W₂IrPt (Pmm2) was studied in OFR2, where its formation energy equals -0.29 eV per atom. Cs₂Pd₂PtSe₄ (Fmmm) (biaxial ε_∥ = +0.75%, (010) plane) was studied in DFT (r2SCAN), where its static dielectric constant equals 9.4. TiNbMoAl (P4mm) (+5.4% shear strain between [001] and [110]) was studied in PBEsol+DMFT, where its computed band gap equals 0.00 eV. Bi₂O₂Se (I4/mmm) (at 10 GPa) was studied in DFT-PBEsol, where its computed band gap equals 0.51 eV. Within MACE-MPA-0 (machine-learned potential), HfFe₄Au (F-43m) is found to have a shear modulus (Hill average) of 78.81 GPa, a Young's modulus (Hill average) of 205.6 GPa, an elastic constant C11 of 271.2 GPa, an elastic constant C12 of 127.6 GPa, an elastic constant C44 of 83.85 GPa and a Poisson's ratio (Hill average) of 0.305. Within DFT-PBEsol, Ta₂MoPd (P4/mmm) is found to have an elastic Debye temperature of 302.8 K. Within DFT-PBEsol, CdTl₄P₄S (R3m) (at 0.5 GPa) is found to have a lowest optical phonon at the zone centre (negative if imaginary) of 24.73 cm⁻¹. Within DFT-PBEsol, Sc2AgGa3 (Pmm2) (at 4 GPa) is found to have a lowest optical phonon at the zone centre (negative if imaginary) of 82.52 cm⁻¹. MgHgZn₂Te₄ (P-4m2) was studied in hybrid DFT (HSE06), where its lattice constant a equals 4.467 Å, its lattice constant c equals 12.71 Å, its density equals 5.670 g/cm³ and its mean distance to the nearest neighbour equals 2.711 Å. Within PET-OMat-S (machine-learned potential), Mo₃WN₄ (P-6m2) (+0.8% [11-20] uniaxial strain) (remark: without LO-TO splitting) is found to have a highest zone-center phonon of 598 cm⁻¹. Co₄Rh (I4/m) (biaxial ε_∥ = +2%, (001) plane) was studied in PBEsol+SOC, where its density of states within about 0.2 eV of the Fermi level equals 1.287 states/eV per atom, its largest spin moment on one atom equals 1.755 μB and its largest orbital moment on one atom, in size equals 0.079 μB. Within EAM (force field), MoTaW₄ (Cmmm) is found to have a shear modulus (Hill average) of 134.5 GPa, a Young's modulus (Hill average) of 347.5 GPa, a Poisson's ratio (Hill average) of 0.292, a longitudinal speed of sound in a polycrystal of 5.136 km/s, a transverse speed of sound in a polycrystal of 2.783 km/s and an elastic Debye temperature of 365.9 K. Within DFT (r2SCAN), HfNiCuIn (F-43m) is found to have a density of 11.12 g/cm³, a mean distance to the nearest neighbour of 2.721 Å, a lattice constant a of 6.284 Å and a mean distance from the Ni site to its 8 nearest neighbours of 2.721 Å. Pb₂CdS₂Se (Cm) (biaxial ε_∥ = +3%, (001) plane) was studied in LC-ωPBE+SOC, where its computed band gap equals 4.80 eV. Within BEEF-vdW, Na2AgAsSe4 (I-4) (remark: doubtful) is found to have an electron effective mass of 0.26 electron masses. Within DFT (r2SCAN), InAg3 (Pmmm) is found to have an electron-phonon coupling constant λ of 0.351 and an electrons' mean free path at 300 K of 17.23 nm. SrNb₂O₆ (C2/m) was studied in DFT-PBEsol, where its volume equals 14.5 Å³ per atom. Measurements on SrNb2O6 (P21/c) find a volume of 13.18 Å³/atom (diffraction). Ta₃PtN (Pmmm) was studied in optB86b-vdW, where its density of states within about 0.2 eV of the Fermi level equals 0.663 states/eV per atom. PbCd₃S₄ (Cm) (biaxial ε_∥ = +3%, (100) plane) was studied in MACE-MPA-0 (machine-learned potential), where its volume equals 28.7 Å³ per atom. Within r2SCAN+SOC, LuCuIn₃ (I4mm) is found to have a volume of 22.2 Å³ per atom. Within hybrid DFT (HSE06), La₂Br₄ICl (Amm2) (at 2 GPa) is found to have a computed smallest direct gap of 3.305 eV. BeAg₂GeS₄ (I-4) (under +2.25% shear between [110] and [001]) was studied in hybrid DFT (HSE06), where its computed band gap equals 2.69 eV. Within DFT (LDA), HgSnS (Pmn2₁) (remark: doubtful: it relaxed to a cell whose proportions differ from the given one's by over 8%) is found to have a volume of 25.0 Å³ per atom. Within DFT-PBEsol, CdLaYAl (F-43m) is found to have an elastic constant C44 of 48.71 GPa, a Poisson's ratio (Hill average) of 0.280, a longitudinal speed of sound in a polycrystal of 4.116 km/s, a transverse speed of sound in a polycrystal of 2.275 km/s and an elastic Debye temperature of 254.7 K. SbAlSe₃ (R3m) was studied in TASK, where its computed smallest direct gap equals 1.370 eV. BaInSiH (P3m1) was studied in hybrid DFT (HSE06), where its computed smallest direct gap equals 1.465 eV. Within TPSSh, MgLiCuSnS₄ (I-4) (remark: doubtful: the cell isn't fully relaxed) is found to have a volume of 21.5 Å³ per atom. Al₃P₂As (I-4m2) was studied in SCAN, where its hole mass (harmonic mean over directions) equals 0.328 m_e. Mg6CdZnTe8 (P4/mmm) was studied in r2SCAN+D4 (remark: doubtful), where its density of states within about 0.4 eV of the Fermi level equals 0.244 states/eV per atom. AlAsO4 (F-43m) was studied in B1WC, where its computed smallest direct gap equals 5.899 eV. Within PBEsol+SOC, rock-salt HfN (Fm-3m) (-1.2% [111] uniaxial strain) is found to have a volume of 11.3 Å³ per atom. Experimentally, unstrained HfN (Fm-3m) has a volume of 11.53 Å³/atom (diffraction). Ti₄Ni₄In₂BiSb (I-4) (biaxial ε_∥ = -0.5%, (001) plane) was studied in DFT-PBEsol (remark: without LO-TO splitting), where its highest zone-center phonon equals 268 cm⁻¹.